Simulation summary

Sc2Pd3Ag (P4mm) by LAK → near-Fermi-level density of states (DOS, window half-width ≈ 0.2 eV) 0.550 states/eV per atom
Hf2OsPdP2 (P-4m2) by DFT (PBEsol) (remark: without LO-TO splitting) → top zone-centre optical mode 293 cm⁻¹
K5AgO2Te (P4/mmm) by evGW0@r²SCAN → calculated smallest valence-to-conduction band gap at the same k-point 3.138 eV
CrFe2Al (F-43m) by DFT (PBEsol) (remark: doubtful) → C12 152.4 GPa, C44 155.2 GPa, maximum site-projected spin moment 2.140 μ_B, Poisson's ratio (Voigt–Reuss–Hill average) 0.292, longitudinal sound velocity vl (polycrystalline) 6.458 km/s, vt (polycrystal) 3.500 km/s
Ru13Sn3 (Pm-3m) by AM05 → near-Fermi-level density of states (DOS, window half-width ≈ 0.4 eV) 1.581 states/eV per atom, spin polarization around the Fermi energy -2.63 %, maximum site-projected spin moment 1.381 μ_B
Sr3Ca3Ge10 (C2) by DFT (PBEsol) → average volume per atom 23.4 Å^3/atom
CaMgAsO4F (C2/c) by hybrid DFT (HSE06) → calculated smallest valence-to-conduction band gap at the same k-point 6.232 eV, reciprocal of the direction-averaged inverse hole effective mass 4.771 m_e
Cs2SiH6 (Fm-3m), under uniaxial strain of +1% in the [001] direction by DFT (LDA) → me* 0.41 m_e
CaCo2Ga2 (I4/mmm) by MS0 → near-Fermi-level density of states (DOS, window half-width ≈ 0.2 eV) 0.426 states/eV per atom
CO2 (P42/mnm) by vdW-DF2 → average volume per atom 13.7 Å^3/atom; vs experiment: CO2 (Pa-3): volume 14.82 Å³/atom (150 K, diffraction)
Mn2CoPt (Cmmm), on the lattice of Mn2CoNi by DFT (PBEsol) → near-Fermi-level density of states (DOS, window half-width ≈ 0.2 eV) 1.293 states/eV per atom, ⟨vF⟩ 3.408 10⁵ m/s, spin polarization around the Fermi energy -3.94 %, magnetocrystalline anisotropy energy (positive for an easy axis) 0.007 meV/atom, MAE per unit volume (positive for easy-axis anisotropy) 0.111 MJ/m³, μ_orb of the most magnetic element 0.001 μ_B
VRhCoNi (Pmmm) by PBEsol+SOC → total magnetic moment per atom 0.18 μ_B/atom